Q: What does AM05 give for InZnF3 (No. 221)?
A: The calculated bandgap is 2.70 eV.

Task: estimate the SCAN+rVV10 result for WAu5 (No. 65).
Answer: electronic DOS in a window of about ±0.2 eV centered on the Fermi energy 0.661 states/eV per atom

Q: What does HSE06 give for copper dioxide (CuO2) (No. 71)?
A: The calculated bandgap is 0.00 eV.

Q: What does MACE-MPA-0 (machine-learned potential) give for Ti2Pt3 (No. 12)?
A: The formation energy from the elements is -0.91 eV/atom.

Q: What does HSE06 give for Ti2Ru3Al (No. 123) (+3.6% biaxial strain in (001), no Poisson relaxation)?
A: The calculated bandgap is 0.00 eV.

Q: What does LDA give for ScAlGe (No. 11)?
A: The calculated bandgap is 0.00 eV.

Q: What does r²SCAN give for Mg3Pd2Ag3 (No. 189)?
A: The formation energy from the elements is -0.36 eV/atom.

Q: What does LAK give for TiHfSSe3 (No. 156) (at a pressure of 1 GPa)?
A: The calculated bandgap is 0.16 eV.

Task: estimate the PBE0 result for NaRhS2 (No. 164) (-1% axial strain in the [11-20] direction).
Answer: calculated bandgap 2.81 eV

Task: estimate the r²SCAN result for HfPt2Au (I4/mmm) (+0.5% biaxial strain in the (001) plane) (remark: without LO-TO splitting).
Answer: highest Γ-point phonon frequency 147 cm^-1

Q: What does r²SCAN give for Ti3WAu2 (No. 123)?
A: The (ρλ)_ab is 9.873 10⁻¹⁶ Ω m² and the out-of-plane (c-axis) ρλ product is 14.44 10⁻¹⁶ Ω m².

Q: What does SevenNet-0 (machine-learned potential) give for IrRu (No. 12)?
A: The formation energy from the elements is -0.04 eV/atom.

Q: What does r²SCAN give for Hf2NbC3 (No. 164) (+1.6% axial strain in the [0001] direction)?
A: The average volume per atom is 12.2 Å^3/atom.

Q: What does PBEsol give for Au2AlAsS4 (No. 1)?
A: The polycrystalline shear modulus in the Voigt-Reuss-Hill approximation is 9.33 GPa, the E_VRH is 24.32 GPa, the frequency of the highest optical mode at Γ in the computed cell is 469.4 cm^-1, the Poisson's ratio (Voigt–Reuss–Hill average) is 0.304, the longitudinal acoustic velocity (polycrystalline average) is 2.429 km/s and the transverse acoustic velocity vT in polycrystalline form is 1.290 km/s.

Q: What does OFR2 give for La2Fe2Al2C (No. 12)?
A: The electronic DOS in a window of about ±0.4 eV centered on the Fermi energy is 0.755 states/eV per atom.

Task: estimate the LDA result for In7N3Sb4 (No. 146) (at a pressure of 4 GPa).
Answer: electronic DOS in a window of about ±0.4 eV centered on the Fermi energy 0.192 states/eV per atom

Task: estimate the HSE06 result for dititanium carbide (Ti2C) (No. 166) (remark: doubtful: it includes the strain energy of another functional's geometry).
Answer: formation energy from the elements -0.78 eV/atom

Task: estimate the AM05 result for In2PdNi (P4/mmm).
Answer: elastic constant C13 125.5 GPa, elastic constant C33 164.2 GPa, elastic constant C44 68.45 GPa, Poisson's ratio (Voigt–Reuss–Hill average) 0.369, longitudinal acoustic velocity (polycrystalline average) 4.312 km/s and transverse acoustic velocity vT in polycrystalline form 1.964 km/s

Task: estimate the SevenNet-l3i5 (machine-learned potential) result for Ca2In2I3Cl3 (Cm).
Answer: transverse acoustic velocity vT in polycrystalline form 1.364 km/s and Debye characteristic temperature from elastic data 136.2 K

Task: estimate the MEAM (force field) result for alpha-titanium (+0.5% axial strain in the [11-20] direction).
Answer: frequency of the lowest Γ-point optical mode (negative values denote imaginary frequencies) 170.5 cm^-1

Q: What does PBEsol give for Y2ZnAl (No. 225)?
A: The bulk resistivity at room temperature is 33.1 μΩ·cm.

In the lab, WSSe (R3m) shows an optical gap of 1.77 eV (film, 1 layer, 295 K, micro-photoluminescence peak).
Q: What does HSE06+D3(BJ) give for WSSe (R3m)?
A: The calculated bandgap is 1.24 eV.

Task: estimate the HSE06 result for RbSbO2 (No. 15).
Answer: formation energy from the elements -1.52 eV/atom

Q: What does SevenNet-l3i5 (machine-learned potential) give for MgAu2Sn (No. 6) (remark: doubtful)?
A: The polycrystalline shear modulus in the Voigt-Reuss-Hill approximation is 10.35 GPa, the E_VRH is 29.56 GPa, the Poisson's ratio (Voigt–Reuss–Hill average) is 0.429, the longitudinal acoustic velocity (polycrystalline average) is 2.789 km/s, the transverse acoustic velocity vT in polycrystalline form is 0.985 km/s and the Debye characteristic temperature from elastic data is 121.0 K.

Task: estimate the WC result for ZnInGaSe4 (I-4).
Answer: formation energy from the elements -0.60 eV/atom

Q: What does r²SCAN give for Au2PdSn (No. 160) (with the lattice vectors of Au2CuSn)?
A: The electronic DOS in a window of about ±0.2 eV centered on the Fermi energy is 0.370 states/eV per atom, the average vF is 8.901 10⁵ m/s, the orientationally averaged unscreened plasma frequency is 7.011 eV, the intraband plasma frequency ωp (E ∥ ab) is 6.886 eV, the intraband plasma energy for polarisation parallel to the c axis is 7.254 eV and the direction-averaged ρλ is 10.03 10⁻¹⁶ Ω m².

Task: estimate the mBJ result for Sn2GeSiO8 (No. 12).
Answer: calculated min. direct gap 3.320 eV

Q: What does vdW-DF3-opt2 give for SrCaBiSbO6 (No. 146)?
A: The average volume per atom is 14.6 Å^3/atom.

Q: What does PBEsol give for ZrPbTe (No. 129)?
A: The bulk modulus B0 is 85 GPa.

Task: estimate the PBEsol result for half-Heusler TaPtGa (remark: without LO-TO splitting).
Answer: highest Γ-point phonon frequency 201 cm^-1

Task: estimate the LDA result for ScTaC2 (No. 166).
Answer: electronic DOS in a window of about ±0.2 eV centered on the Fermi energy 0.149 states/eV per atom

Q: What does MACE-MPA-0 (machine-learned potential) give for Cd3Hg3S4Se2 (No. 156)?
A: The bulk modulus B0 is 45 GPa.